Simulation summary

- Ti2RhRu [P4/mmm]: PBEsol crystal density 8.726 g/cm3, nearest-neighbor distance averaged over all atoms 2.646 Å, lattice constant a 4.295 Å, lattice constant c 3.092 Å, average distance from the Ti site to its 8 nearest neighbors 2.646 Å
- Ga2AlBP4 [Cm]: PBEsol E_form -0.31 eV per atom
- ThGa2 [P6/mmm]: r²SCAN atomic volume 22.2 Å³/atom; vs measured: volume 22.17 Å³/atom (diffraction)
- NiCo4Rh [Cm]: PBE atomic volume 11.5 Å³/atom